{"compound": "Hg3SeTe2", "space_group": "P63mc", "method": "SOGGA", "formation energy from the elements [eV atom⁻¹]": -0.12}
{"compound": "TaNi6Sn", "space_group": "P4/mmm", "method": "HISS", "average volume per atom [Å^3/atom]": 12.0}
{"compound": "Zr2Al", "space_group": "P63/mmc", "system": "on the lattice of Ti2Al", "method": "GGA-PBEsol", "electronic density of states near the Fermi level (within about 0.2 eV) [states/eV per atom]": 0.758}
{"compound": "Na3Sr3AsSb2", "space_group": "P-62m", "system": "at 6 GPa", "method": "GGA-PBEsol", "remark": "without LO-TO splitting", "highest-frequency Γ mode without LO–TO splitting [cm^-1]": 243}
{"compound": "LaAuOS", "space_group": "P4/nmm", "method": "r²SCAN", "formation energy from the elements [eV atom⁻¹]": -2.09}
{"compound": "CaLaIn4", "space_group": "Imm2", "system": "-3% uniaxial strain along [100], other dimensions held", "method": "r2SCAN+D3(BJ)-ATM", "electronic density of states near the Fermi level (within about 0.2 eV) [states/eV per atom]": 0.489, "strain-induced change in total energy [meV/atom]": 8.301, "σ (uniaxial, tension positive) [GPa]": -3.316}
{"compound": "Mn2Al2Ge", "space_group": "P-3m1", "method": "PBEsol+DMFT", "largest local d moment surviving at long times in the paramagnet [Bohr magnetons]": 1.879, "max. d-shell μ_inst [Bohr magnetons]": 2.589, "mass enhancement factor": 4.038}
{"compound": "Li2RbPSe4", "space_group": "I-42m", "method": "GGA-PBEsol", "average electronic part of the relative permittivity": 5.071, "zero-frequency electronic refractive index (directional average)": 2.252}
{"compound": "CaTe", "space_group": "P63/mmc", "system": "+1.5% uniaxial strain along [1-100]", "method": "r²SCAN", "average volume per atom [Å^3/atom]": 33.2, "experimental value": "unstrained CaTe (Fm-3m): volume 31.93 Å³/atom (diffraction)"}
{"compound": "VMn2Si", "space_group": "Fm-3m", "system": "at 7.5 GPa", "method": "HISS", "remark": "without LO-TO splitting", "highest-frequency Γ mode without LO–TO splitting [cm^-1]": 413}
{"compound": "MgCd3TeS3", "space_group": "Cm", "method": "r²SCAN", "formation energy from the elements [eV atom⁻¹]": -0.92}
{"compound": "HfMoGe", "space_group": "Pnma", "system": "+4.5% biaxial strain in the (100) plane", "method": "r²SCAN", "lowest ω_opt(Γ) (< 0 if imaginary) [cm^-1]": 72.45}